Calculated properties

HSE06 predicts that LaZnSn₂Si (I4mm) has a D(E) averaged from about 0.2 eV below to about 0.2 eV above E_F of 0.357 states/eV per atom. PBEsol+SOC predicts that rhombohedral LaFeO₃ has a D(E) averaged from about 0.2 eV below to about 0.2 eV above E_F of 0.593 states/eV per atom, a largest atomic spin magnetic moment of 3.169 μB and a magnitude of the largest atomic orbital magnetic moment of 0.061 μB. When LaFeO3 (Pnma) is measured, the ordered moment is 3.77 μB (powder, for Fe, time-of-flight neutron diffraction). HSE06 gives BaPt2As (I-42d) (at 0.5 GPa) (remark: doubtful) a D(E) averaged from about 0.2 eV below to about 0.2 eV above E_F of 0.207 states/eV per atom. MS0 predicts that TiTa₂Mo (F-43m) (keeping the TiV₂Mo lattice) has a D(E) averaged from about 0.2 eV below to about 0.2 eV above E_F of 1.161 states/eV per atom and a mean carrier speed at the Fermi energy of 5.592 10⁵ m/s. rev-vdW-DF2 gives Ta₂NbIr (Fm-3m) a D(E) averaged from about 0.2 eV below to about 0.2 eV above E_F of 0.448 states/eV per atom and a mean carrier speed at the Fermi energy of 3.484 10⁵ m/s. HSE06 predicts that V₃Mn (Cmmm) has a D(E) averaged from about 0.2 eV below to about 0.2 eV above E_F of 0.721 states/eV per atom and a mean carrier speed at the Fermi energy of 4.938 10⁵ m/s. LDA predicts that Pd₃In₂ (I4/mmm) has a D(E) averaged from about 0.2 eV below to about 0.2 eV above E_F of 0.350 states/eV per atom. r2SCAN gives Hf₂FeRh (P4/mmm) a D(E) averaged from about 0.2 eV below to about 0.2 eV above E_F of 0.509 states/eV per atom, a mean carrier speed at the Fermi energy of 4.723 10⁵ m/s, a spin polarization around the Fermi energy of 40.29 % and a largest atomic spin magnetic moment of 1.527 μB. HSE06 gives HfTiAsP (P63mc) a D(E) averaged from about 0.2 eV below to about 0.2 eV above E_F of 0.218 states/eV per atom. PBEsol gives CoNiAl₂ (P4/mmm) (keeping the CoNiZn₂ lattice) a D(E) averaged from about 0.2 eV below to about 0.2 eV above E_F of 0.569 states/eV per atom, a mean carrier speed at the Fermi energy of 4.178 10⁵ m/s, a spin polarization around the Fermi energy of -6.71 % and a largest atomic spin magnetic moment of 0.488 μB. LAK gives HfZrN₂ (P-3m1) a D(E) averaged from about 0.2 eV below to about 0.2 eV above E_F of 0.261 states/eV per atom. PBEsol predicts that Mo2CP (P63/mmc) (on the lattice of V2CP) (remark: doubtful) has a D(E) averaged from about 0.2 eV below to about 0.2 eV above E_F of 0.522 states/eV per atom.